First-principles data

B2 ScMg (Pm-3m) by PBE => bulk modulus 50 GPa
KLaSn2O6 (P4/mmm) by PBEsol => conduction-band effective mass 0.21 m_e
monoclinic PtCo$_3$Ge$_2$Si$_2$ (Pm, monoclinic), under 12 GPa pressure by r2SCAN => volume 12.3 Å^3/atom
cubic Mo$_3$Fe$_2$C (P4$_1$32, cubic) by PBE => enthalpy of formation 0.01 eV atom⁻¹
hexagonal AgAu$_4$In (P-6m2, hexagonal) by PBE (remark: doubtful: it includes the strain energy of another functional's geometry) => enthalpy of formation -0.04 eV atom⁻¹
BiSbIBr$_5$, 2D slab, +2.25% equibiaxial in-plane strain by LDA => calculated bandgap 2.32 eV
monoclinic Sc$_2$TaNbO$_8$ (P2, monoclinic), uniaxial strain ∥ [100]: +1.2% by MACE-MPA-0 (machine-learned potential) => volume 12.1 Å^3/atom
cubic Cd$_4$TeSe$_3$ (P-43m, cubic) by PBEsol+D3 (remark: without LO-TO splitting) => highest phonon wavenumber at q = 0 (without LO–TO splitting) 199 1/cm
trigonal HfZr$_2$VS$_8$ (P3m1, trigonal) by LDA => largest local magnetic moment (spin contribution) 1.062 Bohr magnetons
CaZnCl$_4$, 2D slab by HSEsol => electron affinity (EA) 3.19 eV
antiperovskite Cr3GaN (Pm-3m) by PBEsol => volume 10.8 Å^3/atom
SnGe3 (P-4m2) by PBEsol => volume 25.7 Å^3/atom
germanium, 2D slab by HSE06 => calculated bandgap 0.00 eV
trigonal SiGe (P3m1, trigonal), under 3 GPa pressure by PBE0 => calculated bandgap 1.63 eV [lab value: Si0.5Ge0.5 (alloy, amorphous): optical gap 1.45 eV (film, hydrogenated a-Si,Ge:H, about 50 at.% Ge, glow discharge, Tauc plot)]
tetragonal rutile vanadium dioxide, spin-paired calculation by PBEsol => lattice parameter along the a axis 4.571 angstrom, c 2.744 angstrom, D$_{calc}$ 4.804 g cm⁻³, avg. NN distance r$_{NN}$ 1.897 angstrom [lab value: VO2 (rutile, P42/mnm): a = 4.54 Å (X-ray diffraction); VO2 (tetragonal, P42/mnm): density 4.65 g/cm³ (theoretical density)]
triclinic PdPtSe$_4$O$_{10}$ (P-1, triclinic), uniaxial strain ∥ [001]: +2.4% by rVV10 => calculated bandgap 0.76 eV
tetragonal SrCaW$_2$Se$_6$ (P4/mmm, tetragonal) by PET-OMAD-S (machine-learned potential) => volume 24.1 Å^3/atom
monoclinic GeSiO$_4$ (P2$_1$, monoclinic), (001)-plane biaxial strain: -1.5% by PBEsol => lattice parameter along the a axis 4.918 angstrom, b 4.958 angstrom, c 7.046 angstrom, D$_{calc}$ 3.184 g cm⁻³, avg. NN distance r$_{NN}$ 1.665 angstrom, shortest Ge–X distance (X in the first shell) 1.744 angstrom
Zr2Cd (I4/mmm) by r2SCAN => density of states N(E) averaged over approximately E$_F$ ± 0.2 eV 0.790 states/eV per atom, mean Fermi speed 3.588 10⁵ m/s
ZnAl2O4 spinel (Fd-3m), -1.5% biaxial strain in the (001) plane by GLLB-SC => conduction-band effective mass 0.39 m_e
Sb2B3N5 (R3m) by PBE => density of states N(E) averaged over approximately E$_F$ ± 0.2 eV 0.266 states/eV per atom
TiWSi4 (Amm2) by PBEsol => enthalpy of formation -0.32 eV atom⁻¹
orthorhombic WMo$_3$Se$_8$ (Pmm2, orthorhombic), (010)-plane biaxial strain: -0.75% by GFN1-xTB (tight binding) (remark: doubtful: it relaxed to a cell whose proportions differ from the given one's by over 8%) => harmonic mean of the directional hole effective masses 1.035 m_e, energy relative to the unstrained structure 1.245 meV per atom, average of the two in-plane principal stresses (tension taken as positive) -1.318 GPa
cubic zinc phosphide (Pn-3m, cubic) by PBE => density of states N(E) averaged over approximately E$_F$ ± 0.2 eV 0.116 states/eV per atom
rhombohedral silver sulfide bromide (R32, rhombohedral) by LDA (remark: without LO-TO splitting) => highest phonon wavenumber at q = 0 (without LO–TO splitting) 303 1/cm
NiCdTi2O6 (R3) by CHGNet 0.3.0 (machine-learned potential) => volume 11.2 Å^3/atom
LiNbO3-type magnesium metastannate, uniaxial strain ∥ [0001]: -1% by PBE => volume 11.7 Å^3/atom
AlNbO4 (Cmmm), +3% uniaxial strain along [001] by SevenNet-l3i5 (machine-learned potential) => volume 10.8 Å^3/atom
rock-salt sodium chloride (Fm-3m, cubic), under 1 GPa pressure by PET-OMat-S+D3(BJ) (machine-learned potential) => volume 20.9 Å^3/atom [lab value: NaCl (Fm-3m) at ambient pressure: volume 22.19 Å³/atom (diffraction)]
Ge3Si3N8 (Pm), -1.5% biaxial strain in the (001) plane by r2SCAN (remark: doubtful) => harmonic mean of the directional hole effective masses 8.353 m_e
rhombohedral GeSc$_2$TiO$_6$ (R3, rhombohedral) by LDA => lattice parameter along the a axis 5.236 angstrom, c 14.34 angstrom, D$_{calc}$ 4.484 g cm⁻³, avg. NN distance r$_{NN}$ 1.981 angstrom, shortest O–X distance (X in the first shell) 1.873 angstrom, first-shell O bond distance (max.) 2.168 angstrom
tetragonal Sr$_2$TiSnO$_6$ (I4/m, tetragonal) by r2SCAN => enthalpy of formation -2.96 eV atom⁻¹